Crystal & Space group & System & Method & Remark & Result & lab value \\
\hline
FeMnPt4Ni4 & P4mm & - & r2SCAN+rVV10 & not the ground state & density of states within about 0.2 eV of the Fermi level 0.769 states/eV per atom; spin polarisation near the Fermi level -55.78 %; largest spin moment on one atom 4.065 μB & - \\
hexagonal YRu3B2 & P6/mmm, no. 191 & - & PBEsol & - & energy of formation -0.48 eV per atom & - \\
MgNi2Cl6 & C2/m & - & rVV10 & - & net moment 0.44 μB per atom & - \\
MAX-phase niobium gallium carbide & - & +0.5% [0001] uniaxial strain & PBEsol & - & volume 14.2 Å³ per atom & - \\
trigonal dititanium carbide & P-3m1, no. 164 & - & PBEsol & - & density of states within about 0.2 eV of the Fermi level 0.759 states/eV per atom; mean Fermi velocity 2.461 10⁵ m/s; shear modulus (Hill average) 65.14 GPa; Young's modulus (Hill average) 169.3 GPa; elastic constant C11 352.3 GPa; elastic constant C12 60.70 GPa & - \\
Heusler Ni2CuSn & - & +3% [110] uniaxial strain & HSE06 & - & calculated band gap 0.00 eV & - \\
hexagonal UCuSn & P63/mmc, no. 194 & under biaxial strain of +3% in the (0001) plane & r2SCAN & - & density of states within about 0.2 eV of the Fermi level 0.877 states/eV per atom; spin polarisation near the Fermi level 33.37 %; largest spin moment on one atom 2.510 μB; energy relative to the unstrained cell 18.47 meV/atom; mean in-plane stress, positive in tension 4.843 GPa & - \\
Mg2Sc6O & Fm-3m & -4.5% biaxial strain in the (110) plane, other dimensions held & revTPSS & - & density of states within about 0.2 eV of the Fermi level 1.007 states/eV per atom & - \\
hexagonal CoNi3SiGe & P-6m2, no. 187 & - & PBEsol & - & energy of formation -0.42 eV per atom & - \\
rhombohedral Ag2WBr6 & R-3, no. 148 & - & rev-vdW-DF2 & - & volume 27.0 Å³ per atom & - \\
hexagonal titanium monotelluride & P-6m2, no. 187 & using the ZrTe cell parameters & PBEsol+DMFT & - & largest lasting moment of a d shell in the paramagnet 0.250 μB; largest instantaneous moment of a d shell 1.751 μB; mass enhancement of the quasiparticles 1.390 & - \\
tetragonal TiAl8 & I4/mmm, no. 139 & - & HSE06 & - & density of states within about 0.2 eV of the Fermi level 0.442 states/eV per atom; elastic constant C11 92.22 GPa; elastic constant C12 118.5 GPa; elastic constant C13 65.81 GPa; elastic constant C33 160.7 GPa; elastic constant C44 9.60 GPa & - \\
cubic calcium hydride fluoride & P-43m, no. 215 & - & HSE06 & - & median energy of the optical transitions 10.69 eV; energy relative to the F-43m order -7.930 meV/atom & - \\
tetragonal MnRh2Al & P4/mmm, no. 123 & - & r2SCAN & - & density of states within about 0.2 eV of the Fermi level 0.492 states/eV per atom; mean Fermi velocity 3.630 10⁵ m/s; spin polarisation near the Fermi level 47.67 %; largest spin moment on one atom 3.865 μB & - \\
high cristobalite (silica) & - & - & LDA & - & volume 16.8 Å³ per atom & volume = 15.04 Å³/atom (diffraction) \\
rhombohedral Rb2KAg3Sb2 & R-3m, no. 166 & under biaxial strain of -1% in the (10-10) plane & GW (G0W0@r2SCAN) & - & calculated smallest direct gap 1.974 eV & - \\